First-principles data

tetragonal RuPt$_{3}$ [P4/mmm, no. 123] was studied in r²SCAN, where its cell volume per atom equals 14.8 A^3/atom.
Within TPSS, AuB [I4/mmm] is found to have a cell volume per atom of 14.4 A^3/atom.
half-Heusler TiCoAs (at 16 GPa) was studied in PBEsol, where its cell volume per atom equals 13.2 A^3/atom.
Within PET-MAD-S 1.6 (machine-learned potential), CaMgGa3 [I-4m2] is found to have a cell volume per atom of 20.6 A^3/atom.
Within r²SCAN, tetragonal LiTaN$_{2}$ [I$\bar{4}$2d, no. 122] is found to have a cell volume per atom of 13.1 A^3/atom.
Within GAM, Mg3Zn3S2Te3Se [Cm] is found to have a cell volume per atom of 28.0 A^3/atom.
orthorhombic PbCd$_{2}$Se$_{3}$ [Imm2, no. 44] was studied in r²SCAN, where its cell volume per atom equals 32.1 A^3/atom.
rhombohedral Ca$_{2}$AgZn$_{3}$ [R$\bar{3}$m, no. 166] was studied in MACE-MPA-0 (machine-learned potential), where its cell volume per atom equals 20.9 A^3/atom.
SrLi2SiTe4 [I-42m] (+2.4% biaxial strain in the (001) plane) was studied in r²SCAN, where its cell volume per atom equals 31.0 A^3/atom.
TiMo2Pt [Ama2] was studied in EAM (force field), where its cell volume per atom equals 16.3 A^3/atom.
tetragonal InB$_{4}$P$_{4}$Sb [I$\bar{4}$, no. 82] was studied in r²SCAN, where its cell volume per atom equals 15.0 A^3/atom.
Within PET-OMAD-S (machine-learned potential), K2I3Br [C2/m] is found to have a cell volume per atom of 49.2 A^3/atom.
Within SevenNet-l3i5 (machine-learned potential), NaKSeO4 [I-4] is found to have a cell volume per atom of 21.3 A^3/atom.
In the lab, NiSi (Pnma) shows a volume of 12.10 Å³/atom (diffraction). Within PET-OMat-S (machine-learned potential), orthorhombic NiSi (nickel monosilicide) [Pmmn, no. 59] is found to have a cell volume per atom of 11.6 A^3/atom.
tetragonal MgZnSi$_{2}$P$_{4}$ [I$\bar{4}$, no. 82] was studied in r²SCAN, where its cell volume per atom equals 19.9 A^3/atom.
Within PBEsol, Si2GeSn [P3m1] is found to have a cell volume per atom of 23.9 A^3/atom.
HOF [P212121] (at 2 GPa) was studied in rVV10, where its cell volume per atom equals 8.5 A^3/atom.
Within PBEsol, monoclinic TaW$_{2}$MoP$_{4}$ [C2, no. 5] is found to have a cell volume per atom of 14.5 A^3/atom.
Within r2SCAN+rVV10, SrLa2ZrO6 [R-3] is found to have a cell volume per atom of 15.8 A^3/atom.
InGa4PBi4 [R3m] was studied in HSEsol, where its cell volume per atom equals 29.8 A^3/atom.
Within PBEsol, Y2ZnGeO6 [R3] is found to have a cell volume per atom of 11.4 A^3/atom.
tetragonal Ge$_{6}$MoWCo$_{4}$ [I4/mmm, no. 139] was studied in r²SCAN, where its cell volume per atom equals 13.0 A^3/atom.
LaAgMo2O8 [I-4] (+1.5% biaxial strain in the (001) plane) was studied in r²SCAN, where its cell volume per atom equals 14.1 A^3/atom.
orthorhombic Ti$_{3}$W$_{3}$Si$_{4}$ [Amm2, no. 38] was studied in PET-OMAD-S (machine-learned potential), where its cell volume per atom equals 14.3 A^3/atom.
In experiments on Pt7Cu (Fm-3m), the volume is 14.77 Å³/atom (diffraction). Within r²SCAN, cubic Pt$_{7}$Cu [Fm$\bar{3}$m, no. 225] is found to have a cell volume per atom of 14.9 A^3/atom.
orthorhombic Hf$_{4}$Ti$_{4}$BiAsSb$_{2}$ [Amm2, no. 38] was studied in OFR2, where its cell volume per atom equals 19.4 A^3/atom.
Experiment gives PbTe (Fm-3m) a volume of 33.61 Å³/atom (298 K, diffraction). hexagonal PbTe (lead(II) telluride) [P6$_{3}$/mmc, no. 194] was studied in MS2, where its cell volume per atom equals 34.0 A^3/atom.
Within vdW-DF3-opt1, trigonal HgZnS$_{2}$ [P3m1, no. 156] is found to have a cell volume per atom of 22.4 A^3/atom.
Within HSE06, chalcopyrite CuBSe2 [I-42d] is found to have a cell volume per atom of 17.0 A^3/atom.
hexagonal RbNbS$_{2}$ [P$\bar{6}$m2, no. 187] was studied in HSE03, where its cell volume per atom equals 20.9 A^3/atom.
tetragonal BaPtAl$_{6}$ [P4/mmm, no. 123] was studied in PET-OMAD-S (machine-learned potential), where its cell volume per atom equals 20.4 A^3/atom.
LiSr2O6I [R-3] was studied in r2SCAN+D4, where its cell volume per atom equals 12.3 A^3/atom.